Simulation summary

Formula & Symmetry & System & Method & Remark & Result & lab value \\
\hline
CdNa₂STe & P3m1, trigonal & Al(Cd), substitution level 1/9 & PET-OMAD-S (machine-learned potential) & - & energy of substitution -0.18 eV & - \\
rock-salt neptunium monotelluride & - & (110) facet, film 12.9 angstroms in thickness & DFT-LDA & - & vacuum work function 3.39 eV & - \\
In₂Pd₃Zn & P4/mmm, tetragonal & - & r²SCAN+SOC & doubtful: it includes the strain energy of another functional's geometry & enthalpy of formation -0.55 eV atom⁻¹ & - \\
AgBiOSe & P4/nmm, tetragonal & (101) facet, film 11.0 angstroms in thickness & HSEsol+SOC & - & calculated E_gap 0.78 eV & bulk AgBiOSe (P4/nmm): band gap 0.96 eV (powder, optical characterization) \\
cobalt monosilicide (CoSi) & P2₁/c, monoclinic & - & HSE & - & electronic density of states near the Fermi level (within about 0.4 eV) 0.107 states/eV per atom & - \\
AuCaLaPd & F-43m, cubic & (110) facet, film 12.7 angstroms in thickness & GGA-PBEsol & - & E_surf 0.84 J m-2 & - \\
GeHfNa₂Se₄ & P2/m, monoclinic & - & HSE & - & calculated width of the largest electronic gap close to EF 0.908 eV; calculated E_gap (HOMO-LUMO) 0.908 eV & - \\
Al₂Co₂Ti & R3m, rhombohedral & (11-20) facet, film 8.2 angstroms in thickness & BLYP & doubtful: it includes the strain energy of another functional's geometry & E_surf 0.88 J m-2 & - \\
Ga₃NiSn₂Y₃ & P-62m, hexagonal & (10-10) facet, film 6.2 angstroms in thickness & SOGGA & doubtful: it includes the strain energy of another functional's geometry & E_surf 1.08 J m-2 & - \\
La₄Si₃ & I-43d, cubic & - & rSCAN & doubtful: the average over energy may be far from the value at the Fermi level itself, and can even change the other way & electronic density of states near the Fermi level (within about 0.4 eV) 0.433 states/eV per atom & - \\
magnesium silicide (Mg₂Si) & Pnma, orthorhombic & (010) facet, film 4.2 angstroms in thickness & DFT-LDA & doubtful: it includes the strain energy of another functional's geometry & E_surf 0.84 J m-2 & - \\
BaAl2O4 & Ama2 & neutral Al vacancy, 42-atom cell & vdW-DF & - & cell spin magnetic moment 3 μ_B; max. atomic spin moment ms 0.720 μ_B & - \\
BaGa₄Pd₂Pt & R-3m, rhombohedral & - & r²SCAN+SOC & - & electronic density of states near the Fermi level (within about 0.4 eV) 0.344 states/eV per atom & - \\
Au₂ScZn & Fm-3m, cubic & (110) facet, film 6.9 angstroms in thickness & GGA-PBEsol & - & electronic density of states near the Fermi level (within about 0.2 eV) 0.468 states/eV per atom & - \\
Zr3C2 & R-3m & (11-20) surface, 9.9 Å film & r²SCAN+SOC & - & electronic density of states near the Fermi level (within about 0.2 eV) 0.636 states/eV per atom & - \\
AgAu₂CuSn₂ & Cmme, orthorhombic & - & GGA-PBEsol & - & K0 103 GPa & - \\